monoclinic Co3Fe8O16 [P2, no. 3] by r²SCAN+U => largest atomic moment 3.95 μB, magnetisation 0.20 T, lead of parallel spins over the best other order -233 meV per magnetic atom
orthorhombic Fe3VO6 [Ima2, no. 46] by r²SCAN+U => density 4.75 g/cm³, energy above competing phases 44 meV/atom
cubic Mn2RuPd [Fm-3m, no. 225] by DFT-r2SCAN => largest atomic moment 3.85 μB, magnetisation 0.00 T, size of the spin polarisation at Fermi level 0.0 %, lead of parallel spins over the best other order -50.5 meV per magnetic atom
monoclinic Rb9Cr2P4H5 [C2/m, no. 12], double counting: following, kelvin: 600 by PBEsol+DMFT at 600 K => magnetic ions' share of the states at the poorer edge of the gap by DMFT, taken as 0 if there is no gap or a wide band sets it 0.0 %
monoclinic Al2O2ClF [P2_1, no. 4] by r²SCAN+rVV10 => shear modulus 13 GPa, Young's modulus 33 GPa
Eu2RhPt [Amm2] by DFT-r2SCAN (remark: the magnetic order is undecided) => net moment 3.32 μB per atom
hexagonal CsRbS [P-62m, no. 189] by r²SCAN+rVV10 => volume 36.2 Å³ per atom
V2(BO3)(CO3) [P2/c] by DFT-r2SCAN => net moment 0.50 μB per atom
hexagonal Ti3SnV2S4 [P-6m2, no. 187], no spin by DFT-PBE => bulk modulus 135 GPa
Zr2CuP [P21/m] by DFT-PBEsol => density 6.92 g/cm³, states at Fermi level 0.75 per eV per atom
Ba2CdTeO6 [Fm-3m] by DFT-r2SCAN => energy of formation -2.17 eV per atom
hexagonal Sc3In by DFT-PBE => net moment 0.36 μB per atom [measured: saturation moment per atom 0.0338 μB]
GdPdSn [P-62m] by DFT-PBE => largest atomic moment 6.97 μB, magnetisation 0.00 T, size of the spin polarisation at Fermi level 0.0 %, lead of parallel spins over the best other order -3 meV per magnetic atom
tetragonal La2PtO4 [I4/mmm, no. 139] by DFT-HSE06 => calculated band gap 0.77 eV
rhombohedral ferrous chloride [R-3m, no. 166] by r²SCAN+rVV10 => volume 21.1 Å³ per atom [measured: volume 21.91 Å³/atom (diffraction)]
TiCrAs [I4/mmm] by DFT-r2SCAN => net moment 0.00 μB per atom
trigonal PdGeTeO6 [P-31c, no. 163] by DFT-r2SCAN => density 6.50 g/cm³, energy above competing phases 30 meV/atom, cohesive energy 4.15 eV/atom
orthorhombic Ca2IrSi [Amm2, no. 38] by DFT-r2SCAN => volume 24.1 Å³ per atom
trigonal Zr2OSe3 [P-3m1, no. 164], compare: mixture by BEEF-vdW against the same mixture => energy in BEEF-vdW above the mixture of its competing phases 36 meV per atom
Heusler CuAuZn2 [Fm-3m] by DFT-r2SCAN => density 11.49 g/cm³, energy above competing phases 14 meV/atom, cohesive energy 2.72 eV/atom, states at Fermi level 0.23 per eV per atom
orthorhombic BaYCuSe3 [Cmcm, no. 63] by DFT-r2SCAN => volume 25.9 Å³ per atom
monoclinic potassium bisulfate [P2_1, no. 4], gap: HSE06 by the Bethe-Salpeter equation (on r²SCAN's bands) => binding energy of the lowest singlet exciton by the Bethe-Salpeter equation 1.572 eV, height of the lowest singlet exciton above the lowest triplet 332.2 meV
tetragonal RbSb2O5F [I-4m2, no. 119] by DFT-HSE06 => calculated least direct gap 3.32 eV
orthorhombic Ag6Mg3F10 [Cmmm, no. 65] by DFT-r2SCAN => density 5.87 g/cm³, energy above competing phases 83 meV/atom, cohesive energy 3.89 eV/atom, states at Fermi level 0.06 per eV per atom
NaLi(BF4)2 [I-4] by DFT-r2SCAN => volume 10.2 Å³ per atom
orthorhombic W3ReB4 [Amm2, no. 38] by DFT-r2SCAN => density 15.83 g/cm³, energy above competing phases 81 meV/atom, cohesive energy 7.32 eV/atom, states at Fermi level 0.37 per eV per atom
triclinic Nb2Te2I3Cl3 [P-1, no. 2] by r²SCANh => band gap by r2SCANh 1.59 eV
tetragonal Sr3CrOsO7 [I4mm, no. 107] by DFT-r2SCAN => largest atomic moment 2.15 μB, magnetisation 0.00 T, size of the spin polarisation at Fermi level 0.0 %, lead of parallel spins over the best other order -138 meV per magnetic atom
Rb2OsNbO6 [R-3m] by DFT-r2SCAN => density 6.41 g/cm³, cohesive energy 5.33 eV/atom
rhombohedral Eu2VI6 [R-3, no. 148] by DFT-PBE => energy of formation -1.24 eV per atom
K2PdAs2 [Cmcm] by HSEsol => calculated least direct gap 1.63 eV, density 4.02 g/cm³, energy above competing phases -90 meV/atom
monoclinic NaCr5Se8 [C2/m, no. 12] by r²SCAN fit to orders, mean field => mean-field Curie temperature by the fit to orders 245 K